ordered Hf0.5Ti0.5O2 in Pmmm
functional: SCAN
remark: doubtful: it includes the strain energy of another functional's geometry
E_form: -3.61 eV atom⁻¹
experimental value: HfTiO4 (orthorhombic alpha-PbO2 type, disordered, Pbcn): formation enthalpy = -2034 kJ/mol (powder, 298 K, oxide-melt solution calorimetry with tabulated oxide enthalpies)

yttrium scandium indium nitride (YSc2InN4) in I4/mmm, Ca incorporated on the Sc sublattice, 1/8 substitution
functional: DFT-PBE
ΔE_sub: 2.42 eV

BeZnGe2As2P2 in C2
functional: PBE+D3
E_form: -0.17 eV atom⁻¹

ordered Ge0.5Si2.5P2N2 in Pm
functional: LAK
calculated band gap: 0.00 eV

ordered WS1.25Te0.75 in P3m1, Nb incorporated on the W sublattice (site 4 of 4), 1/12 substitution
functional: PET-OMat-S+D3(BJ) (machine-learned potential)
ΔE_sub: -1.17 eV

ordered W0.75Mo0.25STe in Pm, As incorporated on the S sublattice (site 2 of 4), 1/8 substitution
functional: PBE+D3(BJ)
density of states within about 0.4 eV of the Fermi energy: 0.276 states/eV per atom

zirconium titanium tin selenide (ZrTiSn3Se10) in Cm
functional: PBE+D3(BJ)
volume per atom: 24.4 Å3/atom

corundum-type In2O3, neutral In vacancy defect, supercell of 30 atoms
functional: DFT-PBE
average outward movement of the atoms coordinating the defect site: 0.220 Å
largest displacement of a host atom: 0.257 Å

RbKH2 in R-3m, neutral H interstitial, 28-atom cell, from the pure elements
functional: PBE+D3
remark: doubtful: it includes the strain energy of another functional's geometry
ΔEf: 1.28 eV

lanthanum scandium aluminum oxide (La2ScAlO6) in R-3
functional: DFT-PBE
volume per atom: 12.4 Å3/atom

palladium nickel silicide (PdNiSi2) in Pmc2_1, neutral O interstitial, supercell of 32 atoms
functional: DFT-PBE
largest displacement of a host atom: 0.424 Å

ordered Zr0.5Ti0.5Si (100) surface in P2_1/m, 10.3 Å slab
functional: DFT-r2SCAN
remark: doubtful: it includes the strain energy of another functional's geometry
surface energy per unit area: 1.86 J/m²

monoclinic LiYO2 (010) surface, 9.1 Å slab
functional: SevenNet-0 (machine-learned potential)
surface energy per unit area: 1.25 J/m²

Mg2Cu3Zn in R-3m, Cd substituting for Zn, 1 in 4
functional: rev-vdW-DF2
remark: doubtful
density of states within about 0.4 eV of the Fermi energy: 0.388 states/eV per atom

Li-Co-Sc compound LiCoSc2 in Fm-3m
functional: r2SCAN+rVV10
density of states within about 0.4 eV of the Fermi energy: 0.628 states/eV per atom

double perovskite Ba2ZnMoO6 (110) surface, 8.7 Å slab
functional: DFT-PBE
ionization energy: 5.43 eV

GeSi11 in Cm, neutral Si vacancy (site 9 of 11), 36-atom cell, Ge-rich
functional: PET-OMat-S (machine-learned potential)
ΔEf: 3.37 eV

PtSeTe (11-20) surface in P3m1, 3.9 Å slab
functional: DFT-PBE
ionization energy: 4.69 eV

Na2LiSbO4 in P-6m2, neutral Na-on-Li antisite, under -1% of biaxial strain in the (0001) plane (on the ordered crystal's own axes), 32-atom cell
functional: DFT-PBEsol
average outward movement of the atoms coordinating the defect site: 0.168 Å
largest displacement of a host atom: 0.168 Å

α-PbO2-type TiO2, neutral Li interstitial, supercell of 24 atoms
functional: DFT-r2SCAN
largest displacement of a host atom: 0.174 Å

ordered Cd0.5Zn0.5O, slab model of the (11-20) surface, thickness: approx. 8 Å, indexing: ordered cell
functional: DFT-PBE
CBM depth below vacuum: 4.94 eV

Mg2SnO4 in Pbam
functional: MACE-MPA-0 (machine-learned potential)
E_form: -2.39 eV atom⁻¹

TaMoC2 in P-6m2
functional: DFT-PBEsol
minimum optical phonon frequency ω_min at the Γ point (imaginary modes negative): 160.2 cm⁻¹

GaBNP in Pmn21, Mn substituting for B, 1 in 8
functional: DFT-r2SCAN
remark: doubtful: two programs disagree under PBEsol
largest local magnetic moment (spin contribution): 3.501 Bohr magnetons